Computed values

Q: What does DFT (PBE) give for MnFe2Pd3 (P4/mmm) (+4.5% shear strain between [001] and [100])?
A: The avg. NN distance r_NN is 2.648 angstrom, the shortest center-to-vertex distance in the Mn coordination polyhedron is 2.677 angstrom and the largest Mn–ligand distance in the first coordination shell is 2.775 angstrom.

Q: What does RPBE give for WP (P63/mmc) (at 2.5 GPa, started as wurtzite)?
A: The DOS within ~0.2 eV of E_F is 0.921 states/eV per atom and the ⟨v_F⟩ is 4.320 10⁵ m/s.

Task: estimate the rSCAN result for palmierite-type Ba3Nb2O8 (+4.5% axial strain in the [1-100] direction).
Answer: calculated bandgap energy 5.19 eV

Task: estimate the DFT (PBE) result for CaLiMg2 (P4/mmm, no. 123) (biaxially strained by +3.6% in the (001) plane, cell otherwise fixed).
Answer: lowest ω_opt(Γ) (< 0 if imaginary) 133.4 cm-1

Q: What does SevenNet-l3i5 (machine-learned potential) give for Cu2LiZn (P4/mmm, no. 123)?
A: The cell volume per atom is 12.8 A^3/atom.

Task: estimate the PET-MAD-S 1.6 (machine-learned potential) result for C2VW (Pmm2, no. 25) (biaxially strained by -2.25% in the (100) plane, cell otherwise fixed).
Answer: E(ε) − E(0) 21.96 meV/atom and mean in-plane stress (negative in compression) -16.43 GPa

Q: What does revPBE give for a 2D sheet of MoTe2 (+1.5% in-plane biaxial strain)?
A: The vacuum work function is 4.48 eV.

Q: What does r2SCAN meta-GGA give for a 2D sheet of PtSnTe4?
A: The ionization potential is 4.90 eV.

Q: What does DFT (PBE) give for Al2LaO6Y (Imm2, no. 44) (remark: doubtful: it includes the strain energy of another functional's geometry)?
A: The formation energy from the elements is -3.30 eV/atom.

Task: estimate the PBE+U result for CrCu6F18Mn2 (P-3m1, no. 164).
Answer: net magnetic moment μ 0.30 μB/atom

Q: What does DFT (PBE) give for LiNbO3-type NiO3Ti (biaxially strained by +1% in the (0001) plane)?
A: The cell volume per atom is 10.3 A^3/atom.
Measurements on unstrained NiO3Ti (R-3) find a volume of 10.08 Å³/atom (diffraction).

Q: What does optB88-vdW give for Ba3O7Ru2 (I4/mmm, no. 139)?
A: The calculated bandgap energy is 0.00 eV.

Task: estimate the DFT (PBEsol) result for BO4Sb (I41/amd, no. 141).
Answer: compression modulus 220 GPa

Task: estimate the DFT (PBEsol) result for Bi2CuPd3Sn2 (Pmm2, no. 25).
Answer: formation energy from the elements -0.14 eV/atom

Task: estimate the DFT (PBE) result for Ge3Sn4Ta (P3m1, no. 156).
Answer: formation energy from the elements 0.42 eV/atom

Q: What does AM05 give for Cu4GaNbO8 (I-4m2, no. 119)?
A: The DOS within ~0.4 eV of E_F is 0.335 states/eV per atom, the DOS spin polarization near E_F is -16.31 % and the largest local spin magnetic moment μ_spin is 0.501 μ_B.

Q: What does PET-OMat-S (machine-learned potential) give for Au5Li3 (P3m1, no. 156)?
A: The elastic stiffness coefficient c44 is 12.66 GPa.

Q: What does DFT (PBE) give for AlGa5In2N8 (P3m1, no. 156) (biaxially strained by -1.6% in the (0001) plane)?
A: The directionally averaged hole effective mass (harmonic mean) is 0.571 m_e, the E(ε) − E(0) is 7.152 meV/atom and the mean in-plane stress (negative in compression) is -5.713 GPa.

Task: estimate the DFT (PBEsol) result for Ga2O3 (Ia-3, no. 206).
Answer: cell volume per atom 10.0 A^3/atom
Experiment gives Ga2O3 (C2/m) a volume of 10.44 Å³/atom (273 K, diffraction).

Q: What does optB88-vdW give for NaNbO2S (P4/mmm, no. 123) (at 15 GPa)?
A: The directionally averaged hole effective mass (harmonic mean) is 0.217 m_e.

Q: What does MACE-MPA-0+D3(BJ) (machine-learned potential) give for Ga2LuO6Y (I-42m, no. 121) (remark: without LO-TO splitting)?
A: The highest-frequency Γ mode without LO–TO splitting is 763 cm-1.

Task: estimate the PET-OMAD-S (machine-learned potential) result for N3Ta5W (Cm, no. 8) (biaxially strained by -2% in the (100) plane).
Answer: E(ε) − E(0) 14.94 meV/atom and mean in-plane stress (negative in compression) -9.905 GPa

Q: What does DFT (PBEsol) give for BaO6PbSn2 (P4/mmm, no. 123) (remark: doubtful: it includes the strain energy of another functional's geometry)?
A: The formation energy from the elements is -1.85 eV/atom.

Task: estimate the DFT (PBE) result for N3Nb2Ti (I4/mmm, no. 139).
Answer: DOS within ~0.2 eV of E_F 0.473 states/eV per atom, G_Hill 156.5 GPa, Young's modulus E in the Hill approximation 399.8 GPa, elastic stiffness coefficient c11 498.4 GPa, elastic stiffness coefficient c12 270.1 GPa and elastic stiffness coefficient c13 128.5 GPa